Computed values

Q: What does PET-OMAD-S (machine-learned potential) give for ScNbTe2 (P-3m1) (remark: without LO-TO splitting)?
A: The highest zone-center phonon is 231 cm⁻¹.

Task: estimate the PET-MAD-S 1.6 (machine-learned potential) result for TiWSi4 (F222) (remark: without LO-TO splitting).
Answer: highest zone-center phonon 438 cm⁻¹

Q: What does GGA-PBEsol give for SnH (P4_2/mmc) (remark: without LO-TO splitting)?
A: The highest zone-center phonon is 980 cm⁻¹.

Q: What does PBE+D3(BJ) give for HfSSe (P3m1) (+2.25% shear deformation between [1-100] and [0001]) (remark: without LO-TO splitting)?
A: The highest zone-center phonon is 305 cm⁻¹.

Task: estimate the GGA-PBEsol result for LaYS3 (lanthanum yttrium sulfide) (P3m1) (remark: without LO-TO splitting).
Answer: highest zone-center phonon 288 cm⁻¹

Experiment gives MoS2 (P63/mmc) a highest zone-centre phonon of 470 cm⁻¹ (300 K, infrared reflectivity).
Task: estimate the rev-vdW-DF2 result for rhombohedral molybdenum disulfide (remark: without LO-TO splitting).
Answer: highest zone-center phonon 457 cm⁻¹

Task: estimate the PBE+U result for Na2O (sodium oxide) (Pn-3m) (remark: without LO-TO splitting).
Answer: highest zone-center phonon 413 cm⁻¹

Task: estimate the GGA-PBE result for NaTl2Bi (Fm-3m) (remark: doubtful: differences from other cells or methods may come from unequal k-meshes, smearings or other settings; without LO-TO splitting).
Answer: highest zone-center phonon 105 cm⁻¹

Task: estimate the GGA-PBEsol result for AgCuSe (copper silver selenide) (Cmcm) (+3.6% shear deformation between [001] and [100]) (remark: without LO-TO splitting).
Answer: highest zone-center phonon 231 cm⁻¹

Experimentally, GaSe0.5S0.5 (alloy, layered hexagonal, P63/mmc) has a highest zone-centre phonon of 340 cm⁻¹ (Raman spectroscopy).
Task: estimate the PBE+D3(BJ) result for ordered GaSe0.5S0.5 (P6_3mc) (remark: doubtful; without LO-TO splitting).
Answer: highest zone-center phonon 343 cm⁻¹

In experiments on unstrained Ge (diamond, Fd-3m), the highest zone-centre phonon is 300.7 cm⁻¹ (single crystal, 298 K, Raman scattering).
Q: What does GGA-PBE give for 4H-germanium ((0001) plane strained biaxially by +1.5%) (remark: without LO-TO splitting)?
A: The highest zone-center phonon is 280 cm⁻¹.

As measured, unstrained SiO2 (P42/mnm) has a highest zone-centre phonon of 966.2 cm⁻¹ (Raman).
Q: What does GGA-PBEsol give for orthorhombic tridymite (SiO2) (C2221) (+3% uniaxial strain along [010]) (remark: without LO-TO splitting)?
A: The highest zone-center phonon is 1236 cm⁻¹.

Task: estimate the GGA-PBEsol result for BaCa2S3 (P-3m1) (remark: without LO-TO splitting).
Answer: highest zone-center phonon 299 cm⁻¹

Task: estimate the MS2 result for a 2D sheet of ZrS2 (zirconium disulfide) (remark: without LO-TO splitting).
Answer: highest zone-center phonon 353 cm⁻¹

Measurements on unstrained CsBr (Pm-3m) find a highest zone-centre phonon of 76.39 cm⁻¹ (measured phonon dispersion).
Task: estimate the r²SCAN result for rock-salt cesium bromide (Fm-3m) ((001) plane strained biaxially by -3%) (remark: without LO-TO splitting).
Answer: highest zone-center phonon 93 cm⁻¹

Task: estimate the PET-OMAD-S (machine-learned potential) result for In3Al3P4As2 (Cm) (remark: without LO-TO splitting).
Answer: highest zone-center phonon 415 cm⁻¹